Calculated properties

YbMn$_4$Cm$_3$O$_{12}$ in Pm, No. 6 by r2SCAN+U -> cell volume per atom 12 Å3/atom
Al$_2$Se$_3$ in Cc, No. 9 by r2SCAN+rVV10 -> ΔH$_f$ -1.0 eV atom⁻¹; vs measured: formation enthalpy -569 kJ/mol, or -1.18 eV/atom (298 K, thermochemical tables)